PbSnO$_{3}$ (lead metastannate) in No. 148; r2SCAN+rVV10; volume: 16 Å³ per atom [experiment: PbSnO3 (Fd-3m): volume 15.39 Å³/atom (diffraction)]